Simulation summary

Q: What does DFT-PBEsol give for Zn4Ga2N (I41/amd)?
A: The volume per atom is 14.3 Å³ per atom.

Q: What does DFT-r2SCAN give for Rh5Ge (C2/m, no. 12) (under 6 GPa)?
A: The volume per atom is 13.5 Å³ per atom.

Task: estimate the DFT-PBEsol result for pyrochlore V2Lu2O7 (Fd-3m, no. 227) (under 2 GPa).
Answer: volume per atom 10.8 Å³ per atom

Task: estimate the DFT-r2SCAN result for Sn2CaBa2O7 (I4/mmm, no. 139) (under 10 GPa).
Answer: volume per atom 14.0 Å³ per atom

Task: estimate the PBEsol+U result for Fe2SrO6 (P63/mcm, no. 193) (remark: not the ground state).
Answer: volume per atom 12.3 Å³ per atom

Q: What does PET-MAD-S 1.6 (machine-learned potential) give for Al2In4N3As3 (P3m1, no. 156) (under 6 GPa)?
A: The volume per atom is 18.4 Å³ per atom.

Q: What does DFT-r2SCAN give for CoNi6Si7 (P4/mmm, no. 123)?
A: The volume per atom is 10.9 Å³ per atom.

Q: What does DFT-r2SCAN give for In3Al4AsBi6 (R3m, no. 160) (under uniaxial strain of +0.8% in the [0001] direction)?
A: The volume per atom is 33.6 Å³ per atom.

Task: estimate the MACE-MPA-0+D3(BJ) (machine-learned potential) result for Lu4Ac2O8IBr (I4/mmm, no. 139).
Answer: volume per atom 18.2 Å³ per atom

Q: What does r2SCAN+D3(BJ) give for S8O (Pca21, no. 29)?
A: The volume per atom is 23.1 Å³ per atom.
In experiments on S8O (Pca21), the volume is 23.66 Å³/atom (diffraction).

Task: estimate the DFT-r2SCAN result for Al6Ga2Mn (P-62m, no. 189).
Answer: volume per atom 15.4 Å³ per atom

Task: estimate the DFT (LDA) result for SiSn (P63mc, no. 186) (+3% (0001) biaxial strain).
Answer: volume per atom 28.0 Å³ per atom